We ran PBEsol on Hf2VC2N [Imm2] and found that its calculated band gap is 0.00 eV.
When YTaN2O [P4mm] (at 2.5 GPa) is calculated with TPSSh, the calculated band gap is 1.64 eV. Experimentally, YTaN2O (alloy, Pnma) at ambient pressure has a band gap of 2.1 eV (diffuse reflectance).